Computed values

* Pd3Ru3GeSi2 in P-6, #174: PBEsol formation energy per atom -0.36 eV/atom
* YMn4Cu3O12 (yttrium manganese copper oxide) in Im-3, #204: PBE+U formation energy per atom -1.84 eV/atom
* orthorhombic nickel germanide: PET-OMat-S (machine-learned potential) formation energy per atom -0.29 eV/atom
* copper(II) selenide in Fm-3m, #225: SevenNet-l3i5 (machine-learned potential) formation energy per atom -0.06 eV/atom; vs experimental value: CuSe (P63/mmc): formation enthalpy = -39.6 kJ/mol, or -0.205 eV per atom (at 298 K, by calorimetry)
* IrNiSi2 (iridium nickel silicide) in Pmc2_1, #26: PBE formation energy per atom -0.60 eV/atom
* Cu2Sb-type MnAlGe in P4/nmm: SCAN (remark: doubtful: it includes the strain energy of another functional's geometry) formation energy per atom -0.25 eV/atom
* Sc2GeSb2Te7 in P-3m1, #164: PET-OMat-S (machine-learned potential) (remark: doubtful: it includes the strain energy of another functional's geometry) formation energy per atom -0.54 eV/atom
* W2MoSi6 in Fmmm: r2SCAN (remark: doubtful: it includes the strain energy of another functional's geometry) formation energy per atom -0.36 eV/atom